PBEsol gives hexagonal NbMo2CN2 [P-6m2] a calculated density of 8.804 g/cc, an average nearest-neighbor distance of 2.178 Å, a lattice constant a of 2.894 Å, a lattice constant c of 8.447 Å and a ⟨dNN⟩ (Mo site, 6-fold coordination) of 2.173 Å.

PBEsol gives trigonal In2AlP2Sb [P3m1] a calculated density of 4.618 g/cc, an average nearest-neighbor distance of 2.507 Å, a lattice constant a of 4.197 Å, a lattice constant c of 10.38 Å and a ⟨dNN⟩ (In site, 4-fold coordination) of 2.645 Å.

PBEsol gives tetragonal RuGe2 [I4/mmm] a calculated density of 9.241 g/cc, an average nearest-neighbor distance of 2.643 Å, a lattice constant a of 3.289 Å, a lattice constant c of 8.185 Å and a ⟨dNN⟩ (Ge site, 14-fold coordination) of 2.874 Å.

r2SCAN predicts that trigonal HgBe2P2 [P-3m1] has a calculated density of 5.974 g/cc, an average nearest-neighbor distance of 2.347 Å, a lattice constant a of 3.667 Å, a lattice constant c of 6.695 Å and a ⟨dNN⟩ (Hg site, 6-fold coordination) of 2.843 Å.

PBEsol gives BeZnS2 [R3m] a calculated density of 3.446 g/cc, an average nearest-neighbor distance of 2.152 Å, a lattice constant a of 3.608 Å, a lattice constant c of 17.77 Å and a ⟨dNN⟩ (Be site, 4-fold coordination) of 2.153 Å.

PBEsol gives tetragonal SnSiO4 [I4_1md] a calculated density of 5.811 g/cc, an average nearest-neighbor distance of 1.813 Å, a lattice constant a of 6.381 Å, a lattice constant c of 5.917 Å, an average distance from Sn to its 6 nearest neighbors of 2.034 Å and an average distance from Si to its 6 nearest neighbors of 1.843 Å.

PBEsol predicts that half-Heusler HfPtGe [F-43m] (+2.4% [001] uniaxial strain) has a calculated density of 12.90 g/cc, an average nearest-neighbor distance of 2.653 Å, a minimum first-shell coordination distance d_min of Pt of 2.653 Å, a d_max from Pt to its first coordination shell of 2.653 Å and a mean transverse strain ε_trans of -0.869 %.

PBEsol predicts that cubic NbRh3 [Pm-3m] has a calculated density of 11.73 g/cc, an average nearest-neighbor distance of 2.719 Å, a lattice constant a of 3.845 Å and a ⟨dNN⟩ (Rh site, 12-fold coordination) of 2.719 Å. Experimentally, it has a = 3.865 Å (L1_2).

r2SCAN predicts that rock-salt LaP [Fm-3m] (-0.75% uniaxial strain along [001]) has a calculated density of 5.068 g/cc, an average nearest-neighbor distance of 3.013 Å, a minimum first-shell coordination distance d_min of P of 3.013 Å, a d_max from P to its first coordination shell of 3.039 Å and a mean transverse strain ε_trans of 0.115 %. When unstrained LaP (Fm-3m) is measured, the density is 5.22 g/cm³.

PBEsol gives CsCl-type AlRu a calculated density of 8.070 g/cc, an average nearest-neighbor distance of 2.577 Å, a lattice constant a of 2.976 Å and a ⟨dNN⟩ (Al site, 8-fold coordination) of 2.577 Å. Experimentally, it has a density of 7.95 g/cm³ (B2) and a = 2.992 Å (diffraction).

PBEsol gives orthorhombic Ta3VC4 [Cmmm] a calculated density of 12.73 g/cc, an average nearest-neighbor distance of 2.171 Å, a lattice constant a of 6.174 Å, a lattice constant b of 8.742 Å, a lattice constant c of 3.103 Å and a ⟨dNN⟩ (V site, 6-fold coordination) of 2.158 Å.

r2SCAN gives cubic Cs2GeH6 [Fm-3m] a calculated density of 3.590 g/cc, an average nearest-neighbor distance of 1.995 Å, a lattice constant a of 8.606 Å and an average distance from the H site to its first coordination shell of 1.686 Å.